Computed values

GaInPAs in #5 (C2-ordered) was studied in PBE+D3 (remark: doubtful: it includes the strain energy of another functional's geometry), where its energy relative to the ordered I212121 structure equals 1.090 meV atom⁻¹.

Zn₅Se₄Te in #119 ((100) plane strained biaxially by +1%) was studied in Stillinger-Weber (force field), where its strain energy equals 1.894 meV atom⁻¹ and its average in-plane stress (tensile positive) equals 1.255 GPa.

AlB₃N₄ in #215 (uniaxial strain ∥ [111]: +3%) was studied in PBEsol+D3(BJ), where its strain energy equals 11.95 meV atom⁻¹ and its σ_uniaxial (tensile > 0) equals 18.89 GPa.

Within PBE+U, Al₂Gd₃Sb₃P₆ in #217 is found to have a largest local magnetic moment (spin contribution) of 7.050 μB.

CdO in Fm-3m was studied in PBE+D3(BJ), where its crystallographic density Dx equals 8.018 g/cm3, its average nearest-neighbour interatomic distance equals 2.369 Å, its length of lattice vector a equals 4.738 Å and its minimum distance from Cd to any other atom equals 2.369 Å. Experimentally, CdO (Fm-3m) has a density of 8.15 g/cm³ (rock-salt) and a = 4.69 Å.

Within PBE+D3(BJ), BiTe in P-3m1 (-1.6% biaxial strain in the (0001) plane) is found to have an out-of-plane strain normal to (0001) of 1.802 %.

Within PBEsol, SnSi₃ in #42 (uniaxial strain ∥ [001]: +2%) is found to have a strain energy of 2.453 meV atom⁻¹ and a σ_uniaxial (tensile > 0) of 1.645 GPa.

Within rev-vdW-DF2, SnGeSb2Te5 in R3m (-2.4% biaxial strain in the (0001) plane) is found to have a strain energy of 8.369 meV atom⁻¹ and an average in-plane stress (tensile positive) of -1.747 GPa.

Within PBEsol, Ge₅Si₂C in #156 (uniaxial strain ∥ [112̄0]: -1.5%) is found to have a strain energy of 1.997 meV atom⁻¹ and a σ_uniaxial (tensile > 0) of -2.125 GPa.

Within PBE, NbTaNa₂O₆ in #146 is found to have a wavenumber of the lowest-lying optical phonon at the Brillouin zone centre (negative if imaginary) of 133.5 cm-1.

SiGe₃O₈ in #5 ((010) plane strained biaxially by -0.8%) was studied in PBE, where its average volume per atom equals 15 Å³ per atom.

Cu₅Ni in #12 ((001) plane strained biaxially by +2%) was studied in PET-OMAD-S (machine-learned potential), where its strain energy equals 7.916 meV atom⁻¹ and its average in-plane stress (tensile positive) equals 5.448 GPa.

SnHfO3 in R-3 (+3% biaxial strain in the (0001) plane) was studied in r2SCAN+rVV10, where its average electron effective mass equals 1.01 m₀.

ZrTaTi2Si4 in Pmmm was studied in PBEsol, where its ΔHf equals -0.5 eV/atom.

Within HSE06@PBE, tetragonal platinum(II) sulfide ((001) plane strained biaxially by -2%) is found to have a computed bandgap of 1.4 eV. As measured, unstrained PtS (P42/mmc) has an optical gap of 0.8 eV (300 K, direct).

Al₂YB₃N₆ in #187 was studied in rVV10, where its density of states within about 0.4 eV of the Fermi energy equals 0.185 states/eV per atom.

Within PBE+D3(BJ), MoSSe in Cm (-3.6% biaxial strain in the (100) plane, other dimensions held) is found to have an average nearest-neighbour interatomic distance of 2.419 Å, a min. Mo–1NN distance of 2.372 Å and a maximum first-shell Mo–neighbour separation r_max of 2.508 Å.

SnTi₂Sr₃O₉ in #123 (-2.4% strain along the [001] axis, no transverse cell relaxation) was studied in PBEsol, where its strain energy equals 8.494 meV atom⁻¹ and its σ_uniaxial (tensile > 0) equals -9.135 GPa.

Ge2BiSb3Te8 in Pm (-2.4% biaxial strain in the (001) plane) was studied in rev-vdW-DF2 (remark: doubtful: the gap is so narrow that the bands may be crossed or inverted), where its computed smallest direct gap equals 0.083 eV.

Within r²SCAN, SrCaO2 in P4/mmm is found to have a K0 of 103 GPa.

Ni₃Pd₂PtSi₃ in #38 was studied in PBE, where its density of states within about 0.2 eV of the Fermi energy equals 0.253 states/eV per atom.

Within PBEsol, zinc blende titanium carbide is found to have an average volume per atom of 13 Å³ per atom. In the lab, TiC (Fm-3m) shows a volume of 10.13 Å³/atom (diffraction).

Sn₂ZnCdO₆ in #146 was studied in revPBE, where its ΔHf equals -1.3 eV/atom.

Within GFN1-xTB (tight binding), Al₂GaAs₃ in #44 is found to have an average volume per atom of 22 Å³ per atom.

Within GFN1-xTB (tight binding), SnSi₅ in #156 is found to have a modulus of rigidity (Hill average) of 36.20 GPa, a Hill Young's modulus EH of 93.74 GPa, a C11 of 126.9 GPa, a C12 of 50.34 GPa, a C13 of 44.67 GPa and a C33 of 152.7 GPa.

Within PBEsol, MnAs in Pnma (-1% biaxial strain in the (001) plane) is found to have a magnetization M of 0.8 μB/atom. When unstrained MnAs (hexagonal NiAs-type, P63/mmc) is measured, the saturation moment per atom is 1.7 μB (single crystal, 0 K, magnetization).

Within PBE, HZO in #65 (remark: doubtful: it includes the strain energy of another functional's geometry) is found to have a ΔHf of -3.5 eV/atom.

Cd₂Mg₅O₇ in #166 (keeping the Mg₅Zn₂O₇ lattice) was studied in optB88-vdW, where its computed smallest direct gap equals 2.849 eV.

Ti2Ge in R-3m was studied in PET-MAD-S 1.6 (machine-learned potential), where its ΔHf equals -0.2 eV/atom.

L10 FePd (spins antiparallel between neighbouring (100) planes) was studied in PBE (remark: doubtful: it includes the strain energy of another functional's geometry), where its ΔE relative to the FM-initialized calculation equals 98.77 meV per Fe atom.

Pd₂CaAs₂ in #139 ((001) in-plane biaxial strain of +3%, no out-of-plane cell relaxation) was studied in SevenNet-l3i5 (machine-learned potential), where its wavenumber of the lowest-lying optical phonon at the Brillouin zone centre (negative if imaginary) equals -36.40 cm-1.

Within PBEsol, Ta₂LiCsO₆ in #123 is found to have a wavenumber of the lowest-lying optical phonon at the Brillouin zone centre (negative if imaginary) of -209.8 cm-1.